Computed values

crystal  symmetry  case  method  result  experiment
SnRbAs  P63mc, hexagonal  -  PBEsol  elastic modulus C13 15.80 GPa; elastic modulus C33 42.62 GPa; elastic modulus C44 16.63 GPa; polycrystalline Poisson's ratio ν (Hill average) 0.248; longitudinal sound velocity vl (polycrystalline) 3.241 km/s; vt (polycrystal) 1.877 km/s  -
Ca2AsCl  R-3m, rhombohedral  -  PBEsol+D3  elastic modulus C13 25.80 GPa; elastic modulus C33 49.59 GPa; elastic modulus C44 26.55 GPa; polycrystalline Poisson's ratio ν (Hill average) 0.244; longitudinal sound velocity vl (polycrystalline) 4.759 km/s; vt (polycrystal) 2.770 km/s  -
WTaN  P3m1, trigonal  -  r2SCAN  elastic modulus C13 306.0 GPa; elastic modulus C33 401.2 GPa; elastic modulus C44 24.17 GPa; orientationally averaged unscreened plasma frequency 7.207 eV; ωp (basal plane) 6.804 eV; c-axis Drude plasma frequency 7.952 eV  -
W2TiTa  P4/mmm, tetragonal  -  PBEsol  elastic modulus C13 192.0 GPa; elastic modulus C33 318.8 GPa; elastic modulus C44 65.45 GPa; orientationally averaged unscreened plasma frequency 8.052 eV; ωp (basal plane) 7.959 eV; c-axis Drude plasma frequency 8.236 eV  -
hexagonal NiSe  P63/mmc, hexagonal  -  r2SCAN  elastic modulus C13 90.76 GPa; elastic modulus C33 174.8 GPa; elastic modulus C44 19.74 GPa; orientationally averaged unscreened plasma frequency 4.993 eV; ωp (basal plane) 4.383 eV; c-axis Drude plasma frequency 6.032 eV  -
WVC2  P-6m2  -  r2SCAN  elastic modulus C13 160.2 GPa; elastic modulus C33 844.5 GPa; elastic modulus C44 166.6 GPa; orientationally averaged unscreened plasma frequency 3.931 eV; ωp (basal plane) 4.475 eV; c-axis Drude plasma frequency 2.512 eV  -
ZrVC2  P4/mmm  -  LDA  elastic modulus C13 112.3 GPa; elastic modulus C33 608.9 GPa; elastic modulus C44 168.4 GPa; polycrystalline Poisson's ratio ν (Hill average) 0.217; longitudinal sound velocity vl (polycrystalline) 8.959 km/s; vt (polycrystal) 5.389 km/s  -
NiAs-type LaI  -  -  PBEsol  elastic modulus C13 38.65 GPa; elastic modulus C33 92.89 GPa; elastic modulus C44 56.95 GPa; polycrystalline Poisson's ratio ν (Hill average) 0.220; longitudinal sound velocity vl (polycrystalline) 3.753 km/s; vt (polycrystal) 2.249 km/s  -
Pt2RhIr  P3m1, trigonal  -  PBEsol  elastic modulus C13 211.2 GPa; elastic modulus C33 473.7 GPa; elastic modulus C44 74.14 GPa; orientationally averaged unscreened plasma frequency 6.702 eV; ωp (basal plane) 7.342 eV; c-axis Drude plasma frequency 5.191 eV  -
Ga2CoRu  P4/mmm, tetragonal  -  PBEsol  elastic modulus C13 164.0 GPa; elastic modulus C33 323.2 GPa; elastic modulus C44 115.1 GPa; polycrystalline Poisson's ratio ν (Hill average) 0.300; longitudinal sound velocity vl (polycrystalline) 5.865 km/s; vt (polycrystal) 3.133 km/s  -
NbHfSi2  R-3m, rhombohedral  -  r2SCAN  elastic modulus C13 115.3 GPa; elastic modulus C33 185.4 GPa; elastic modulus C44 104.7 GPa; orientationally averaged unscreened plasma frequency 4.132 eV; ωp (basal plane) 4.332 eV; c-axis Drude plasma frequency 3.698 eV  -
Al2CuRu  P4/mmm, tetragonal  -  PBEsol  elastic modulus C13 125.0 GPa; elastic modulus C33 255.5 GPa; elastic modulus C44 108.7 GPa; orientationally averaged unscreened plasma frequency 5.593 eV; ωp (basal plane) 5.879 eV; c-axis Drude plasma frequency 4.972 eV  -
cristobalite-type BAsO4  I-4  at 9 GPa  PBEsol  elastic modulus C13 90.34 GPa; elastic modulus C33 153.8 GPa; elastic modulus C44 71.79 GPa; polycrystalline Poisson's ratio ν (Hill average) 0.279; longitudinal sound velocity vl (polycrystalline) 5.914 km/s; vt (polycrystal) 3.276 km/s  -
AlCuAg2  P3m1, trigonal  -  r2SCAN  elastic modulus C13 78.65 GPa; elastic modulus C33 194.8 GPa; elastic modulus C44 33.97 GPa; orientationally averaged unscreened plasma frequency 7.141 eV; ωp (basal plane) 7.203 eV; c-axis Drude plasma frequency 7.016 eV  -
stishovite (SiO2)  -  at 16 GPa  LDA  elastic modulus C13 235.7 GPa; elastic modulus C33 830.7 GPa; elastic modulus C44 281.9 GPa; polycrystalline Poisson's ratio ν (Hill average) 0.249; longitudinal sound velocity vl (polycrystalline) 12.43 km/s; vt (polycrystal) 7.188 km/s  SiO2 (P42/mnm) at ambient pressure: longitudinal speed of sound 11.78 km/s (polycrystal, ultrasonic); SiO2 (stishovite (rutile structure), P42/mnm) at ambient pressure: C13 203 GPa (298 K), C33 776 GPa (298 K), C44 252 GPa (298 K); SiO2 (stishovite, P42/mnm) at ambient pressure: Poisson's ratio 0.217, transverse speed of sound 7.36 km/s (298 K, isotropic average from elastic moduli)
2H-SnS2  P-3m1  -  PBE+D3(BJ)  elastic modulus C13 14.49 GPa; elastic modulus C33 31.24 GPa; elastic modulus C44 11.54 GPa; polycrystalline Poisson's ratio ν (Hill average) 0.236  C33 39 GPa (2H (also labelled 1T), trigonal berndtite, single crystal, 295 K, rho*v_L^2 from time-domain Brillouin scattering velocity)